Calculated properties

When CsErZnSe3 (Cmcm) is measured, a = 4.117, b = 15.816, c = 10.857 Å (153 K, diffraction, on the paper's own axes). When cesium erbium zinc selenide (CsErZnSe3) (space group Cmcm) is calculated with AM05, the lattice parameter a is 4.096 Å, the lattice parameter b is 16.100 Å and the c-axis lattice parameter is 10.776 Å.
Experiment gives CsYHgSe3 (Cmcm) a = 4.223, b = 15.839, c = 10.997 Å (153 K, diffraction, on the paper's own axes). We ran LDA on CsYHgSe3 (space group Cmcm) and found that its lattice parameter a is 4.158 Å, its lattice parameter b is 15.481 Å and its c-axis lattice parameter is 10.794 Å.
In the lab, MoBr3 (Pmmn) shows a = 6.077, b = 11.442, c = 6.605 Å (298 K, diffraction, on the paper's own axes). When MoBr3 (molybdenum tribromide) (space group Pmmn) is calculated with r2SCAN, the lattice parameter a is 6.194 Å, the lattice parameter b is 11.839 Å and the c-axis lattice parameter is 6.838 Å.
When Tm2ZnS4 (Pnma) is measured, a = 13.308, b = 7.769, c = 6.285 Å (diffraction, on the paper's own axes). We ran MS2 on thulium zinc sulfide (Tm2ZnS4) (space group Pnma) and found that its lattice parameter a is 13.289 Å, its lattice parameter b is 7.724 Å and its c-axis lattice parameter is 6.234 Å.